Computed values

r²SCAN+rVV10 gives monoclinic thallium gallium disulfide a shear modulus of 11 GPa and a Young's modulus of 31 GPa.
r2SCAN predicts that Sc<sub>2</sub>B<sub>3</sub>C<sub>3</sub> in P6<sub>3</sub>/mcm, no. 193 has a shear modulus of 176 GPa and a Young's modulus of 414 GPa.
r2SCAN gives MoGa<sub>7</sub>Si<sub>8</sub>O<sub>28</sub> in P1, no. 1 a shear modulus of 66 GPa and a Young's modulus of 167 GPa.
r²SCAN+rVV10 predicts that ordered In<sub>2</sub>Se<sub>1.75</sub>S<sub>1.25</sub> in Imm2, no. 44 has a shear modulus of 16 GPa and a Young's modulus of 44 GPa.
r2SCAN gives GeMo2O6 in Pbcn a shear modulus of 132 GPa and a Young's modulus of 337 GPa.
r2SCAN predicts that Sc3O in P6322 has a shear modulus of 53 GPa and a Young's modulus of 133 GPa.
r2SCAN predicts that CaSe (calcium selenide) in P6<sub>3</sub>/mmc, no. 194 has a shear modulus of 35 GPa and a Young's modulus of 85 GPa.
r2SCAN gives Ca<sub>3</sub>MgTe<sub>4</sub> (calcium magnesium telluride) in I4/mmm, no. 139 a shear modulus of 27 GPa and a Young's modulus of 66 GPa.
r2SCAN gives CaThC<sub>3</sub> (calcium thorium carbide) in Cmcm, no. 63 a shear modulus of 49 GPa and a Young's modulus of 124 GPa.
r2SCAN predicts that Mn<sub>3</sub>Nb<sub>7</sub>O<sub>14</sub> (manganese niobium oxide) in Cmcm, no. 63 has a shear modulus of 68 GPa and a Young's modulus of 177 GPa.
r²SCAN+rVV10 gives intermetallic NiAuGa in P4mm, no. 99 a shear modulus of 30 GPa and a Young's modulus of 85 GPa.
r2SCAN predicts that Hf2Ta4C5 in C2/m has a shear modulus of 175 GPa and a Young's modulus of 429 GPa.
r2SCAN predicts that AlIr<sub>4</sub>HfNaSi<sub>2</sub> in P4/mmm, no. 123 has a shear modulus of 86 GPa and a Young's modulus of 221 GPa.
r2SCAN gives intermetallic HfMn<sub>2</sub>Al<sub>5</sub> in I4/mmm, no. 139 a shear modulus of 93 GPa and a Young's modulus of 216 GPa.
r2SCAN gives SrPrAlO<sub>4</sub> (strontium praseodymium aluminum oxide) in I4mm, no. 107 a shear modulus of 98 GPa and a Young's modulus of 244 GPa.
r2SCAN predicts that intermetallic Y<sub>2</sub>ZrRu<sub>2</sub>Ag<sub>2</sub> in I4/mmm, no. 139 has a shear modulus of 49 GPa and a Young's modulus of 128 GPa.
PBEsol predicts that ZnFe3Ga28N32 in P3m1 has a shear modulus of 90 GPa and a Young's modulus of 233 GPa.
PBEsol predicts that ScWC (scandium tungsten carbide) in Imma, no. 74 has a shear modulus of 83 GPa and a Young's modulus of 213 GPa.
r2SCAN predicts that Co<sub>7</sub>NiSi<sub>16</sub> (cobalt nickel silicide) in Fm-3m, no. 225 has a shear modulus of 82 GPa and a Young's modulus of 217 GPa.
r2SCAN predicts that Sr<sub>16</sub>HgHf<sub>7</sub>O<sub>32</sub> (strontium mercury hafnium oxide) in P2/m, no. 10 has a shear modulus of 56 GPa and a Young's modulus of 146 GPa.
r²SCAN+U gives BaPb<sub>2</sub>F<sub>6</sub> (barium lead fluoride) in Immm, no. 71 a shear modulus of 24 GPa and a Young's modulus of 64 GPa.
r2SCAN predicts that ScZr<sub>3</sub>N (scandium zirconium nitride) in Pm-3m, no. 221 has a shear modulus of 64 GPa and a Young's modulus of 165 GPa.
r²SCAN+rVV10 predicts that chalcopyrite CuInSe2 in I-42d has a shear modulus of 23 GPa and a Young's modulus of 61 GPa. In experiments on CuInSe2 (I-42d), the shear modulus is 21.81 GPa (polycrystal, 295 K, from pulse-echo speeds of sound) and the Young's modulus is 68.8 GPa (chalcopyrite, ultrasound).
r²SCAN+rVV10 gives CaSc<sub>2</sub>HfTe<sub>6</sub> (calcium scandium hafnium telluride) in P-31m, no. 162 a shear modulus of 21 GPa and a Young's modulus of 53 GPa.
r²SCAN+rVV10 predicts that BaCuInS<sub>3</sub> (barium copper indium sulfide) in Pmn2<sub>1</sub>, no. 31 has a shear modulus of 15 GPa and a Young's modulus of 41 GPa.
PBEsol predicts that AlOs<sub>4</sub>TaTiSc in P4/mmm, no. 123 has a shear modulus of 123 GPa and a Young's modulus of 317 GPa.
r2SCAN predicts that Ca4Y2InO4 in I4/mmm has a shear modulus of 54 GPa and a Young's modulus of 134 GPa.
r2SCAN predicts that KBa<sub>2</sub>AlO<sub>4</sub> (potassium barium aluminum oxide) in Pnma, no. 62 has a shear modulus of 25 GPa and a Young's modulus of 66 GPa.
r2SCAN predicts that Zn<sub>4</sub>Sb<sub>2</sub>O<sub>9</sub> in P-3c1, no. 165 has a shear modulus of 62 GPa and a Young's modulus of 165 GPa.
r2SCAN gives intermetallic Y<sub>5</sub>Rh<sub>4</sub> in Pnma, no. 62 a shear modulus of 28 GPa and a Young's modulus of 76 GPa.
r2SCAN gives MgIrZn in Imma a shear modulus of 60 GPa and a Young's modulus of 158 GPa.
r2SCAN gives GaReO5 in I-4 a shear modulus of 28 GPa and a Young's modulus of 63 GPa.